First-principles data

DFT-PBEsol run on ZrGeO4 [I41/a], at 10 GPa finished: atomic volume = 10.0 Å3/atom [lab value: ZrGeO4 (I41/a) at ambient pressure: volume = 10.41 Å³/atom (diffraction)]
hybrid DFT (HSE06) run on Y4CNS2 [P2/m] finished: atomic volume = 18.1 Å3/atom